Computed values

[DFT-PBEsol] Cd3InAlO6 (R3m), at 10 GPa (remark: doubtful: the gap is so narrow that the bands may be crossed or inverted): calculated bandgap energy = 0.05 eV
[PBE+U] cubic strontium titanate, -0.8% uniaxial strain parallel to [111] (remark: without LO-TO splitting): highest Γ-point phonon frequency = 540 cm^-1 [experimental value: unstrained SrTiO3 (cubic perovskite, Pm-3m): highest zone-centre phonon 544 cm⁻¹ (single crystal, 300 K, infrared ellipsometry)]
[SevenNet-0 (machine-learned potential)] TaSbO₅ (I4mm, #107): volume = 18.9 Å^3/atom
[LAK] CuAu-I-type MnPt (remark: doubtful: it includes the strain energy of another functional's geometry): formation energy = -0.66 eV atom⁻¹
[DFT (LDA)] Cr₂S₃ (chromium(III) sulfide) (R3̄, #148), at the lattice parameters of Cr₂Se₃: largest on-site spin moment = 3.008 μB [experimental value: unstrained Cr2S3 (β, R-3): ordered moment 1.72 μB (for Cr, 4.2 K, Cr I site)]
[mBJ] BaSrHf2O6 (Imm2), on the lattice of BaSrTi2O6: calculated bandgap energy = 5.75 eV
[rev-vdW-DF2] tetragonal tin monoxide: calculated bandgap energy = 0.22 eV [experimental value: band gap 0.7 eV]
[DFT-r2SCAN] FeGa3 (P42/mnm), +1% biaxial strain in the (001) plane: calculated bandgap energy = 0.57 eV
[DFT-PBE] AlSr2VO6 (P4/mmm): formation energy = -2.81 eV atom⁻¹
[PBE0@PBE] WSSe (R3m, #160): calculated bandgap energy = 1.90 eV [experimental value: WSSe (R3m): optical gap 1.77 eV (film, 1 layer, 295 K, micro-photoluminescence peak)]
[DFT-PBEsol] NbTi₂VSi₈ (Amm2, #38): formation energy = -0.55 eV atom⁻¹
[GW (G₀W₀@PBE)] ordered Ba₀.₅Sr₀.₅O (R3̄m, #166), biaxially strained by -4.5% in the (0001) plane: calculated bandgap energy = 3.81 eV
[GFN1-xTB (tight binding)] h-boron nitride (P6₃/mmc, #194), +3% uniaxial strain parallel to [112̄0]: volume = 9.4 Å^3/atom [experimental value: unstrained BN (P63/mmc): volume 9.04 Å³/atom (diffraction)]
[DFT-PBE] Pb3C2Ge (P3m1): N(E) within ~0.2 eV of EF = 0.231 states/eV per atom
[DFT-r2SCAN] CuCoNb (Imma, #74), -1.2% uniaxial strain parallel to [001]: N(E) within ~0.2 eV of EF = 0.921 states/eV per atom, spin polarisation of the electronic states near the Fermi level = -0.56 %, largest on-site spin moment = 1.706 μB, energy relative to the unstrained structure = 0.715 meV per atom, σ (uniaxial, tension positive) = -1.438 GPa
[DFT-r2SCAN] tetragonal strontium magnesium tungstate: conduction-band effective mass = 1.22 m₀
[PET-MAD-S 1.6 (machine-learned potential)] W₂CSi (P6̄m2, #187): formation energy = -0.08 eV atom⁻¹
[MACE-MPA-0 (machine-learned potential)] Nb₅HfN₆ (P6̄m2, #187), +2.4% uniaxial strain parallel to [112̄0]: energy relative to the unstrained structure = 8.648 meV per atom, σ (uniaxial, tension positive) = 10.47 GPa
[DFT-PBEsol] Ba2NiWO6 (Fm-3m), +6.75% shear strain between [110] and [001]: magnetic moment per atom = 0.20 μ_B/atom
[DFT-PBEsol] HInO₂ (Pmn2₁, #31), biaxially strained by -3.6% in the (001) plane: conduction-band effective mass = 0.24 m₀
[SevenNet-0 (machine-learned potential)] GaInTe₃ (C2/m, #12): volume = 34.4 Å^3/atom
[SevenNet-l3i5 (machine-learned potential)] β-PbO2 (P42/mnm), -3% uniaxial strain along [001] (remark: without LO-TO splitting): highest Γ-point phonon frequency = 562 cm^-1 [experimental value: unstrained PbO2 (P42/mnm): highest zone-centre phonon 653 cm⁻¹ (Raman)]
[DFT-PBE] AlLaH₆ (R3̄m, #166), biaxially strained by +1% in the (0001) plane: calculated bandgap energy = 2.35 eV
[RPBE] SnGeSiO₆ (Cc, #9): calculated bandgap energy = 2.92 eV